LiCl (Fm-3m): theory against experiment

Band gap. Calculations give 8.20 eV with HSE06+D3. Measurements give 9.4 eV (rock salt, mostly low-temperature values).

Volume. Calculations give 15.59 Å³/atom with HSE06+D3. Experiment gives 17.00 Å³/atom (diffraction).

Density. Calculations give 2.26 g/cm³ with HSE06+D3. In the lab it is 2.1 g/cm³ (given as relative density) and 2.07 g/cm³ (rock-salt).

Formation energy. Calculations give -2.091 eV/atom with HSE06+D3. In the lab it is -93.8 kcal/mol, or -2.03 eV/atom (formation enthalpy, 298 K), -408.27 kJ/mol, or -2.1157 eV/atom (formation enthalpy, powder, 298.15 K, solution calorimetry) and -408.6 kJ/mol, or -2.117 eV/atom (formation enthalpy, 298 K).